- perovskite KZnF3: PBEsol cell volume per atom 13 Å^3/atom; vs observed: volume = 13.29 Å³/atom (diffraction)
- antifluorite Na2S in Fm-3m: LDA cell volume per atom 22 Å^3/atom; vs observed: volume = 23.39 Å³/atom (diffraction)
- tetragonal Pt4TeS3 in #121: LDA cell volume per atom 20 Å^3/atom
- rhombohedral NaTlS2 in #166: LDA cell volume per atom 21 Å^3/atom
- rock-salt YS in Fm-3m: r2SCAN cell volume per atom 21 Å^3/atom; vs observed: volume = 20.65 Å³/atom (diffraction)
- hexagonal YSi2 in #191: LDA cell volume per atom 18 Å^3/atom; vs observed: volume = 17.53 Å³/atom (diffraction)
- hexagonal La2O2S, +1.6% biaxial strain in the (0001) plane: PBE+D3(BJ) cell volume per atom 20 Å^3/atom; vs observed: unstrained La2O2S (P-3m1): volume = 19.70 Å³/atom (diffraction)
- cubic Na in #229, +0.5% biaxial strain in the (110) plane: rVV10 cell volume per atom 35 Å^3/atom; vs observed: unstrained Na (Im-3m): volume = 37.71 Å³/atom (5 K, diffraction)
- tetragonal Al2PAs in #115, +2% biaxial strain in the (001) plane: PBE cell volume per atom 23 Å^3/atom
- trigonal TaNbMoP3 in #156: PBEsol cell volume per atom 15 Å^3/atom
- fcc Zr: PBE cell volume per atom 23 Å^3/atom; vs observed: Zr (Im-3m): volume = 23.72 Å³/atom (diffraction)
- cubic SnTe, at 3 GPa: r2SCAN+SOC cell volume per atom 30 Å^3/atom; vs observed: SnTe (Fm-3m) at ambient pressure: volume = 31.55 Å³/atom (diffraction)
- hexagonal Mo2AsSb in #187: PBEsol cell volume per atom 17 Å^3/atom
- cubic NaSbF6 in #225, -1.5% uniaxial strain along [111]: r2SCAN cell volume per atom 18 Å^3/atom; vs observed: unstrained NaSbF6 (Fm-3m): volume = 17.13 Å³/atom (diffraction)
- trigonal Zn2SSe in #156: Stillinger-Weber (force field) cell volume per atom 21 Å^3/atom
- antifluorite Mg2Sn in Fm-3m, at 3 GPa: r2SCAN cell volume per atom 24 Å^3/atom; vs observed: Mg2Sn (Fm-3m) at ambient pressure: volume = 25.73 Å³/atom (diffraction)
- tetragonal InSc2N3 in #119: PBE cell volume per atom 15 Å^3/atom
- tetragonal TaRuAl2 in #119: PBEsol cell volume per atom 15 Å^3/atom
- zinc-blende CdSe in F-43m: PBE cell volume per atom 30 Å^3/atom; vs observed: CdSe (P63mc): volume = 28.05 Å³/atom (diffraction)
- cubic W7Mo in #200: GFN1-xTB (tight binding) cell volume per atom 18 Å^3/atom
- cubic BAs, -3% biaxial strain in the (001) plane: PBE+D3(BJ) cell volume per atom 13 Å^3/atom; vs observed: unstrained BAs (F-43m): volume = 13.63 Å³/atom (diffraction)
- tetragonal CdSnSe2 in #115: PBEsol cell volume per atom 32 Å^3/atom
- monoclinic AlNbO4 in #15: PBEsol cell volume per atom 9 Å^3/atom
- wurtzite AlN in P63mc, -1.5% biaxial strain in the (0001) plane: PET-MAD-S 1.6+D3(BJ) (machine-learned potential) cell volume per atom 10 Å^3/atom; vs observed: unstrained AlN (P63mc): volume = 10.43 Å³/atom (diffraction)
- MgO in Fm-3m, +0.8% uniaxial strain along [001]: LAK cell volume per atom 9 Å^3/atom; vs observed: unstrained MgO (Fm-3m): volume = 9.34 Å³/atom (diffraction)
- sphalerite-type CdTe: PBEsol cell volume per atom 34 Å^3/atom; vs observed: volume = 34.01 Å³/atom (diffraction)
- tetragonal LiBO2, -0.75% biaxial strain in the (001) plane: PET-OMAD-S (machine-learned potential) cell volume per atom 7 Å^3/atom; vs observed: unstrained LiBO2 (P21/c): volume = 9.26 Å³/atom (diffraction)
- tetragonal Ag2InGa in #123: r2SCAN cell volume per atom 19 Å^3/atom
- 2H-SiC in #186, +3% biaxial strain in the (0001) plane: GFN1-xTB (tight binding) cell volume per atom 12 Å^3/atom; vs observed: unstrained SiC (P63mc): volume = 10.34 Å³/atom (diffraction)
- cubic AlSb: PET-OMat-S (machine-learned potential) cell volume per atom 30 Å^3/atom; vs observed: volume = 28.86 Å³/atom (diffraction)
- tetragonal Cd2SSe in #115, +1% uniaxial strain along [001]: PET-MAD-S 1.6 (machine-learned potential) cell volume per atom 27 Å^3/atom
- cubic AgCd in #221, +1.2% uniaxial strain along [111]: LDA cell volume per atom 17 Å^3/atom; vs observed: unstrained AgCd (Pm-3m): volume = 18.46 Å³/atom (diffraction)